Formula  Space group  Case  Functional  Remark  Result  lab value
hexagonal diamond (C)  -  (10-11) facet, 4.8-Å-thick slab passivated with hydrogen  HSE06@PBE  -  calculated minimum direct energy gap 3.897 eV  bulk C (diamond, Fd-3m): smallest direct gap 7.3 eV (Γ25'v to Γ15c)
TiNbSi4 (010)  No. 38  film thickness 5.3 Å  PET-OMat-S (machine-learned potential)  -  surface formation energy 1.94 J/m²  -
ordered InP0.5Sb0.5 (11-20)  No. 160  film thickness 8.8 Å  DFT (PBE)  -  ionization energy 4.72 eV  -
ScInGaN3  No. 156  -  DFT-LDA  -  electron effective mass m* 0.36 m0  -
Si4Ge3C  No. 215  -  revTPSS  doubtful: it includes the strain energy of another functional's geometry  formation energy referenced to the F-43m phases of SiC and SiGe 268.6 meV per atom  -
vacancy-ordered double perovskite Cs2TeCl6 (111)  No. 225  film thickness 6.2 Å  DFT (PBE)  -  mean nearest-neighbour (NN) spacing 2.809 Å; extent of the slab's atomic coordinates along the surface normal 2.941 Å; closest atom–atom distance 2.571 Å  -
Lu4O3S3  No. 6  -  MACE-MPA-0 (machine-learned potential)  -  K0 60 GPa  -
CoAgAl2 (110)  No. 99  film thickness 9.0 Å  DFT (PBEsol)  doubtful  spin polarisation near the Fermi level -26.41 %  -
CoIr2  No. 164  -  WC  doubtful  net magnetization 0.48 μB/atom  -
alpha-Sr2VO4 (001)  -  film thickness 18.8 Å  DFT (PBEsol)  -  calculated band gap Eg 0.00 eV  Sr2VO4 (I4/mmm): band gap 0.2 eV (film, optical conductivity)
Nb2W3  Fmmm  -  DFT (PBE)  -  Debye temperature derived from elastic moduli 344.7 K  -
monoclinic HfO2  P21/c  (001) surface, 7.8 Å film  AM05  doubtful: it includes the strain energy of another functional's geometry  surface formation energy 1.49 J/m²  -